With HSE, we obtain for Ca(Zn) in B1 ZnO (12.5% Ca-doped) an a of 4.340 Å, an avg. dopant–NN distance (6 neighbors) of 2.243 Å and a per-atom volume change ΔV/V_0 of 4.651 %.

With r²SCAN, we obtain for InFeTi2 in P-1, no. 2 an a of 3.061 Å, a b lattice parameter of 6.368 Å, a c lattice constant of 6.989 Å, a theoretical density of 6.702 g cm⁻³, an avg. NN distance r_NN of 2.501 Å and a mean Fe–neighbor distance (9 nearest neighbors) of 2.549 Å.

With r²SCAN, we obtain for AuRh2Y2 in P4/mbm, no. 127 an a of 7.235 Å, a c lattice constant of 3.845 Å, a theoretical density of 9.580 g cm⁻³, an avg. NN distance r_NN of 2.752 Å and a shortest interatomic contact of 2.696 Å.

With r²SCAN, we obtain for Sn4In2PdSr2 in I4/mmm, no. 139 an a of 7.075 Å and a c lattice constant of 9.831 Å.

With HSE, we obtain for Sc2Se3 in Fddd, no. 70 an a of 7.728 Å, a b lattice parameter of 10.88 Å, a c lattice constant of 23.06 Å, a theoretical density of 4.481 g cm⁻³, an avg. NN distance r_NN of 2.684 Å and a shortest interatomic contact of 2.682 Å. When Sc2Se3 (Fddd) is measured, a = 7.668, b = 10.846 Å (diffraction cell quoted from ICSD 651804, on the paper's own axes) and the density is 4.55 g/cm³ (Sc2S3 type, orthorhombic, 298 K).

With r²SCAN, we obtain for Y3Rh in Pnma an a of 7.177 Å, a b lattice parameter of 9.514 Å, a c lattice constant of 6.391 Å, a theoretical density of 5.626 g cm⁻³, an avg. NN distance r_NN of 2.800 Å and a shortest interatomic contact of 2.754 Å. Experiment gives Y3Rh (Pnma) a = 7.177, b = 9.466, c = 6.345 Å (powder X-ray diffraction, on the paper's own axes).

With r²SCAN, we obtain for GaPd2Y2 in P4/mbm, no. 127 an a of 7.541 Å, a c lattice constant of 3.689 Å, a theoretical density of 7.288 g cm⁻³, an avg. NN distance r_NN of 2.795 Å and a shortest interatomic contact of 2.736 Å.

With r²SCAN, we obtain for Co2Fe2Mn in Fmmm, no. 69 an a of 2.917 Å, a b lattice parameter of 4.066 Å, a c lattice constant of 20.22 Å, a theoretical density of 7.880 g cm⁻³, an avg. NN distance r_NN of 2.447 Å and a shortest interatomic contact of 2.434 Å.

With r²SCAN, we obtain for Ni substituting for Cu (next to 6 Co and 6 Cu) in Co3Cu4 in R-3m (25% Ni) an a of 2.476 Å, a c lattice constant of 43.79 Å, an avg. dopant–NN distance (12 neighbors) of 2.477 Å and a per-atom volume change ΔV/V_0 of -1.684 %.

With r²SCAN, we obtain for Pd substituting for Si in Ti3C2Si in P63/mmc (1 in 8) an a of 3.068 Å, a c lattice constant of 17.77 Å, an avg. dopant–NN distance (6 neighbors) of 2.748 Å and a per-atom volume change ΔV/V_0 of 0.547 %.

Calculations on Bi substituting for Nb in Nb2GaC MAX phase in P63/mmc (1 in 16) with r²SCAN yield an a of 3.158 Å, a c lattice constant of 13.78 Å, an avg. dopant–NN distance (3 neighbors) of 2.705 Å and a per-atom volume change ΔV/V_0 of 2.965 %.

With r²SCAN, we obtain for Te(As) in Mn2CaAs2 in P-3m1, no. 164 (1 out of 12) an a of 4.245 Å, a c lattice constant of 7.001 Å, an avg. dopant–NN distance (4 neighbors) of 2.763 Å and a per-atom volume change ΔV/V_0 of 1.472 %.

Calculations on Al(Ge) in Hf3GeCN in P-3m1, no. 164 (1 out of 6) with r²SCAN yield an a of 3.244 Å, a c lattice constant of 18.92 Å, an avg. dopant–NN distance (6 neighbors) of 2.878 Å and a per-atom volume change ΔV/V_0 of 0.409 %.

Calculations on GaInSc4 in Amm2, no. 38 with r²SCAN yield an a of 6.206 Å, a b lattice parameter of 4.924 Å, a c lattice constant of 8.535 Å, a theoretical density of 4.640 g cm⁻³, an avg. NN distance r_NN of 2.913 Å and a mean Ga–neighbor distance (11 nearest neighbors) of 3.100 Å.

Calculations on a sheet of AgP2VS6 with GGA-PBEsol (remark: not the ground state) yield an a of 5.725 Å, a b lattice parameter of 10.64 Å and a thickness between the outermost atoms of 3.674 Å.

With r²SCAN, we obtain for Al(Si) in Hg2SiTe4 in I-4, no. 82 (1 out of 5) an a of 6.140 Å, a c lattice constant of 12.28 Å, an avg. dopant–NN distance (4 neighbors) of 2.628 Å and a per-atom volume change ΔV/V_0 of 0.061 %.

With r²SCAN, we obtain for Sb(Se) in Zn3MgSe4 in P-43m, no. 215 (1 out of 16) an a of 5.768 Å, an avg. dopant–NN distance (4 neighbors) of 2.615 Å and a per-atom volume change ΔV/V_0 of 1.624 %.

With r²SCAN, we obtain for Na(Nb) in palmierite-type Nb2Ba3O8 in R-3m, no. 166 (1 out of 4) an a of 5.990 Å, a c lattice constant of 22.05 Å, an avg. dopant–NN distance (4 neighbors) of 2.236 Å and a per-atom volume change ΔV/V_0 of 0.782 %.

With r²SCAN, we obtain for N(C) (next to 1 Ti and 3 W) in TiWSiC3 in P3m1, no. 156 (1 out of 12) an a of 3.157 Å, a c lattice constant of 8.328 Å, an avg. dopant–NN distance (4 neighbors) of 2.013 Å and a per-atom volume change ΔV/V_0 of -0.989 %.

Calculations on Br(S) (next to 2 Ac and 1 Y) in YAcCs2S4 in P2/m, no. 10 (1 out of 16) with r²SCAN yield an a of 7.450 Å, a b lattice parameter of 4.270 Å, a c lattice constant of 8.486 Å, an avg. dopant–NN distance (3 neighbors) of 3.170 Å and a per-atom volume change ΔV/V_0 of 0.306 %.

With r²SCAN, we obtain for As substituting for Se (next to 3 Cd and 1 Mg) in MgCd6ZnSe8 in I-4m2 (1 in 16) (remark: doubtful: the k-mesh, or the interpolation on it, may be too coarse) an a of 8.520 Å and a c lattice constant of 12.22 Å.

With r²SCAN, we obtain for As(Pb) (5-fold site) in Pb4NaCs3 in P21/m, no. 11 (1 out of 16) an a of 7.385 Å, a b lattice parameter of 10.96 Å, a c lattice constant of 9.521 Å, an avg. dopant–NN distance (5 neighbors) of 3.171 Å and a per-atom volume change ΔV/V_0 of -2.188 %.

With r²SCAN, we obtain for Ge(Ga) (site 1 of 2) in Ga2In5As7 in R3m, no. 160 (16.7% Ge-doped) an a of 4.250 Å, a c lattice constant of 72.62 Å and a per-atom volume change ΔV/V_0 of 0.657 %.

Calculations on Al2CuNi3Hf2 in P3m1, no. 156 with r²SCAN yield an a of 4.085 Å, a c lattice constant of 7.972 Å, a theoretical density of 9.378 g cm⁻³, an avg. NN distance r_NN of 2.492 Å and a shortest interatomic contact of 2.415 Å.